PBE0 gives Na2ZnSn2S6 in Fdd2 a calculated band-gap energy of 3.57 eV. Experiment gives Na2ZnSn2S6 (Fdd2) a band gap of 2.71 eV (orthorhombic).

AM05 gives Tl2S in R3 a calculated band-gap energy of 0.78 eV. Experimentally, it has a band gap of 1.12 eV (anti-CdI2-type superstructure, optical absorption).

DFT-HSE06 predicts that MnGeP2 in I-42d (on the r2SCAN structure) has a calculated band-gap energy of 1.83 eV.

HSEsol predicts that triclinic ruthenium tetraphosphide has a calculated band-gap energy of 1.91 eV. Experimentally, it has a band gap of 0.64 eV (h, triclinic, powder, 400 to 550 K, thermal gap, twice the resistivity activation energy, resistivity vs temperature).

DFT-HSE06 predicts that monoclinic sodium antimony disulfide has a calculated band-gap energy of 1.69 eV. Measurements on it find a band gap of 1.73 eV (monoclinic, powder, 300 K, UV-Vis diffuse reflectance).

RPBE gives CaTe₂O₅ in P2₁/c a calculated band-gap energy of 3.82 eV.

G0W0 from r²SCAN gives rock-salt barium telluride in Fm3̄m (structure relaxed with r2SCAN+rVV10) a calculated band-gap energy of 2.98 eV.

DFT-HSE06 gives NaB₁₅ in Imma a calculated band-gap energy of 0.49 eV.